Computed values

## Zn3Hg2S4Se (No. 44)
rMS-RPBEl results
hole mass (harmonic mean over directions): 0.265 m_e

## Al3InGd (No. 107)
DFT-HSE06 results
remark: not the ground state
density of states within about 0.2 eV of the Fermi level: 0.453 states/eV per atom
spin polarisation near the Fermi level: -1.83 %
elastic constant C11: 67.16 GPa
elastic constant C12: 70.83 GPa
elastic constant C13: 59.75 GPa
elastic constant C33: 96.90 GPa

## barium molybdate (BaMoO4) (No. 141)
DFT-r2SCAN results
shear modulus (Hill average): 12.79 GPa
Young's modulus (Hill average): 35.70 GPa
energy relative to the I41/a structure: 35.33 meV/atom
Poisson's ratio (Hill average): 0.396
longitudinal speed of sound in a polycrystal: 4.146 km/s

## SrSb2SnO6 (R3)
evGW@r2SCAN results
calculated smallest direct gap: 5.185 eV

## Zn2ZrAl (No. 123)
PET-MAD-S 1.6 (machine-learned potential) results
remark: doubtful: it relaxed to a cell whose proportions differ from the given one's by over 8%; without LO-TO splitting
top optical phonon: 250 cm-1

## PdSrTe (No. 109)
PET-OMAD-S (machine-learned potential) results
lowest optical phonon at the zone centre (negative if imaginary): 48.19 cm⁻¹

## sodium lutetium sulfide (NaLuS2) (No. 166)
PET-MAD-S 1.6 (machine-learned potential) results
volume: 21.5 Å³/atom
experimental value: volume = 21.69 Å³/atom (300 K, diffraction)

## W5Pb (Cmmm)
DFT (LDA) results
calculated band gap: 0.00 eV

## Ni2Cu3 (R-3m)
DFT-PBEsol results
energy of formation: 0.00 eV/atom

## InRhHf4 (No. 123), -2.4% equibiaxial strain in (001)
PET-OMAD-S (machine-learned potential) results
energy relative to the unstrained cell: 3.304 meV/atom
mean in-plane stress, positive in tension: -1.110 GPa

## MgCdTeS (Pm)
DFT-PBEsol results
remark: doubtful
mean electronic relative permittivity: 6.311
long-wavelength refractive index (mean over directions): 2.512

## NiRuTiW (No. 47)
DFT-r2SCAN results
density: 11.73 g/cm³
mean distance to the nearest neighbour: 2.638 Å
lattice constant a: 3.622 Å
lattice constant b: 3.837 Å
lattice constant c: 3.986 Å
mean distance from the Ti site to its 12 nearest neighbours: 2.699 Å

## K2RbCsO4 (No. 5)
SCAN results
remark: doubtful
hole mass (harmonic mean over directions): 6.404 m_e

## InMgRbF4 (No. 107)
DFT-r2SCAN results
energy of formation: -2.99 eV/atom

## Mg3S2Se (No. 71)
DFT-r2SCAN results
elastic Debye temperature: 507.1 K

## Cd4SrSe2S3 (No. 71)
PET-OMAD-S (machine-learned potential) results
bulk modulus: 66 GPa

## vanadium tetraphosphide (VP4) (No. 15)
LDA (VWN) results
density of states within about 0.2 eV of the Fermi level: 0.476 states/eV per atom

## AlGaCo2 (No. 225)
DFT-HSE06 results
density of states within about 0.2 eV of the Fermi level: 0.239 states/eV per atom
mean Fermi velocity: 4.065 10⁵ m/s

## C49 TiSi2 (Cmcm), -1% biaxial strain in the (100) plane
DFT-HSE06 results
remark: without LO-TO splitting
top optical phonon: 485 cm-1

## CdPb4STe4 (No. 166), +3% uniaxial deformation along [1-100]
r2SCAN0+SOC results
calculated band gap: 1.11 eV

## AuCa2O2I (No. 166)
DFT-PBEsol results
volume: 20.9 Å³/atom

## orthorhombic antimony selenide, -3% equibiaxial strain in (100)
r2SCAN+D3(BJ) results
lowest optical phonon at the zone centre (negative if imaginary): 16.26 cm⁻¹

## FeV5 (No. 65)
SCAN+rVV10 results
volume: 12.3 Å³/atom

## RhBa2 (No. 186)
DFT-PBEsol results
bulk modulus: 13 GPa